Simulation summary

crystal, space group, case, observed, theory, remark, result
zabuyelite (dilithium carbonate), -, ε_biax = +2.4% in the (001) plane, unstrained Li2CO3 (C2/c): volume = 9.74 Å³/atom (diffraction), rev-vdW-DF2, -, mean atomic volume 10.0 A^3/atom
ZrSi3O8, P3, -, -, HSE06@PBE, -, theoretical minimum direct energy gap 6.833 eV
Al₅InAs₆, No. 156, sheared by +2.4% between the [1-100] and [11-20] axes, -, MS2, -, theoretical band-gap energy 1.04 eV
MoW, No. 65, ε_biax = -0.75% in the (010) plane, -, EAM (force field), -, strain energy 2.935 meV per atom; average in-plane stress (tensile positive) -4.003 GPa
MnFe3Ni4, P2/m, -0.75% biaxial strain in the (001) plane, -, MEAM (force field), -, strain energy 1.318 meV per atom; average in-plane stress (tensile positive) -2.482 GPa
Sc2InAl3Mg3O12, Cm, +0.5% biaxial strain in the (001) plane, -, r2SCAN+rVV10, -, theoretical minimum direct energy gap 4.346 eV
cubic rubidium cadmium trifluoride, -, sheared by +0.75% between the [001] and [110] axes, -, GGA-PBEsol, -, strain energy 0.043 meV per atom; τ_shear 0.123 GPa
germanium(II) sulfide (GeS), -, 2D sheet, -, optB88-vdW, doubtful: it relaxed to a cell whose proportions differ from the given one's by over 8%; without LO-TO splitting, highest phonon wavenumber at q = 0 (without LO–TO splitting) 325 cm-1
PtTi₆ZrSi₈, No. 6, at a pressure of 5 GPa, -, r²SCAN, -, theoretical band-gap energy 0.00 eV
IrTiSi₂, No. 11, "ε_biax = +2% in the (001) plane, all other strains zero", -, r²SCAN, -, theoretical band-gap energy 0.00 eV
Al₇InP₅As₃, No. 8, -, -, GGA-PBEsol, -, hole effective mass (harmonic mean over directions) 0.290 m0
Ru₂Mg₃, No. 213, -, -, LDA, doubtful: it includes the strain energy of another functional's geometry, ΔE_f -0.10 eV per atom
Rb2Mg2SbBi, P4mm, on the lattice of K2Mg2SbBi, -, GGA-PBE, -, average nearest-neighbour interatomic distance 3.196 Å; mean distance d_avg of the 9 nearest atoms from the Rb site 3.774 Å
CrMnSi2, Pmn21, on the lattice of TiMnSi2, -, GGA-PBEsol, -, average nearest-neighbour interatomic distance 2.422 Å; mean distance d_avg of the 15 nearest atoms from the Cr site 2.838 Å
ZnCdS₂, No. 8, under uniaxial strain of +0.5% in the [001] direction, -, LDA, -, "hole effective mass (harmonic mean over directions) 0.329 m0; strain energy 0.124 meV per atom; σ (uniaxial, tension positive) 0.371 GPa"
WRuIrPt, Pmm2, -, -, revPBE, -, theoretical band-gap energy 0.00 eV
PtLaSi, No. 109, -, -, MACE-MPA-0 (machine-learned potential), -, mean atomic volume 22.6 A^3/atom
rock-salt silver(I) chloride, No. 225, sheared by +3% between the [001] and [110] axes, -, GGA-PBEsol, -, average nearest-neighbour interatomic distance 2.723 Å; shortest Ag–neighbor distance in the first coordination shell 2.723 Å; largest Ag–ligand distance in the first coordination shell 2.723 Å
TaAgP₂, No. 166, -, -, GGA-PBEsol, -, density of states N(E) averaged over approximately E_F ± 0.2 eV 0.350 states/eV per atom; mean carrier speed at the Fermi energy 3.972 10⁵ m/s
GaIn₂ScO₆, No. 146, -, -, MACE-MPA-0 (machine-learned potential), without LO-TO splitting, highest phonon wavenumber at q = 0 (without LO–TO splitting) 597 cm-1
Ta3B2Si, P-3m1, +2.4% uniaxial strain along [0001], -, LDA, -, mean atomic volume 13.3 A^3/atom
In₂CuLiSe₄, No. 82, "ε_biax = -1.5% in the (001) plane, all other strains zero", -, PET-OMat-S (machine-learned potential), -, strain energy 3.284 meV per atom; average in-plane stress (tensile positive) -1.394 GPa
Ga₃PAs₂, No. 186, -, -, GGA-PBEsol, -, mean atomic volume 21.8 A^3/atom
SnTiSi₂O₈, No. 143, -, -, GGA-PBE, -, average electron effective mass 3.01 m0
titania (TiO₂), No. 227, ε_biax = -1.2% in the (001) plane, unstrained TiO2 (P42/mnm): volume = 10.38 Å³/atom (diffraction), MACE-MPA-0 (machine-learned potential), -, mean atomic volume 24.7 A^3/atom
PdTiSi₂, No. 26, "ε_biax = +1% in the (100) plane, all other strains zero", -, LDA (VWN), -, theoretical band-gap energy 0.00 eV
SnGe₂Si₃N₈, No. 5, ε_biax = -2% in the (001) plane, -, WC, -, theoretical band-gap energy 2.26 eV
Sn₃VS₇Se, No. 156, -, -, rev-vdW-DF2, -, a 3.622 Å; length of lattice vector c 23.39 Å; density 4.438 g cm⁻³; average nearest-neighbour interatomic distance 2.553 Å; shortest Sn–neighbor distance in the first coordination shell 2.576 Å; largest Sn–ligand distance in the first coordination shell 2.681 Å
WNbSe₅, No. 31, at a pressure of 2.5 GPa, -, GGA-PBE, -, theoretical band-gap energy 0.00 eV
H₂MnO₂, -, "2D sheet, +1% equibiaxial in-plane strain", -, HSE, -, net spin moment 1.00 μB/atom
SiSe2, Pa-3, -, -, PET-OMat-S (machine-learned potential), doubtful: it includes the strain energy of another functional's geometry, E − E(Ibam) 453.5 meV per atom
NbSF2, P4/mmm, -, -, SevenNet-l3i5 (machine-learned potential), -, ΔE_f -2.02 eV per atom